With HSE06 + spin-orbit coupling, we obtain for Li3RhH4 (space group Cmcm) a undoped Seebeck coefficient (600 K) of -158 μV/K and a undoped Seebeck coefficient (900 K) of -92 μV/K.
Calculations on electrons in CsNb(PO4)2 (space group C2/m) with HSE06 + spin-orbit coupling yield a highest power factor over relaxation time (with a coefficient of at least 100 microvolt per K, 300 K) of 10 ×10¹⁰ W/(m K² s).
Calculations on AlPSe4 (space group P-42c) with r2SCAN+rVV10 and r2SCAN (remark: signs depend on the cell's orientation) yield a piezoelectric stress coefficient (e14) of -0.03 C/m² and a piezoelectric stress coefficient (e36) of -0.09 C/m².
Calculations on electrons in CuSnIrS4 (space group Imma) with HSE06 + spin-orbit coupling yield a Seebeck coefficient at 900 K (doping 1e+18 per cm³) of -550 μV/K, a Seebeck coefficient at 900 K (doping 1e+19 per cm³) of -354 μV/K and a Seebeck coefficient at 900 K (doping 1e+20 per cm³) of -174 μV/K.
Calculations on thallium oxalate (space group P2_1/c) with r2SCAN+rVV10 yield a volume of 15.2 Å³ per atom. As measured, it has a volume of 15.88 Å³/atom (296 K, diffraction).
Calculations on Ca4Se3S (space group P2/c) with r2SCAN+rVV10 yield a mean phonon frequency (Ca) of 182 cm-1, a mean phonon frequency (Se) of 134 cm-1 and a mean phonon frequency (S) of 205 cm-1.
With r2SCAN + spin-orbit coupling, we obtain for holes in the valence band of AlGeS (space group R-3m) (remark: The undoped crystal's own electrons and holes change the coefficient by 10 μV/K or more up to 10¹⁸ per cm³ at 600 K and up to 10¹⁹ at 900 K, and the second set's often at heavier doping and lower temperature too. Those values hang on the gap, and on giving electrons and holes the same relaxation time. r2SCAN usually makes a gap too narrow. HSE06 gives these bands a gap of 0.78 eV) a highest power factor over relaxation time (300 K) of 4.7 ×10¹⁰ W/(m K² s), a highest power factor over relaxation time (600 K) of 14 ×10¹⁰ W/(m K² s) and a highest power factor over relaxation time (900 K) of 24 ×10¹⁰ W/(m K² s).
Calculations on ScNbCo2Sb2 (space group Pmn2_1) with r2SCAN yield a strongest infrared line of 255 cm-1, a strongest infrared line's intensity of 775 km/mol, a total infrared intensity of 3569 km/mol and a highest polar longitudinal frequency of 313 cm-1.
Calculations on La2InGe2 (space group P4/mbm) with r2SCAN yield a phonon energy below which half of the resistivity at 77 K lies of 9.8 meV.
With r2SCAN, we obtain for Sr2Al2GeO7 (space group P21) (at 300 K) a lattice thermal conductivity (a) of 3.0 W/(m K), a lattice thermal conductivity (b) of 3.8 W/(m K) and a lattice thermal conductivity (c) of 3.6 W/(m K).
With r2SCAN, we obtain for Ba(ClO3)2·H2O (space group C2/c) a highest phonon frequency of 3731 cm-1, a highest longitudinal phonon frequency at gamma of 3731 cm-1, a mean phonon frequency of 603 cm-1, a Debye temperature of the mean phonon frequency of 1156 K, a widest phonon gap of 2013 cm-1 and a zero point energy of 112.1 meV/atom.
With r2SCAN, we obtain for CuBe2GaSe4 (space group I-42m) (at 300 K) a lattice thermal conductivity (a) of 18 W/(m K), a lattice thermal conductivity (b) of 18 W/(m K) and a lattice thermal conductivity (c) of 15 W/(m K).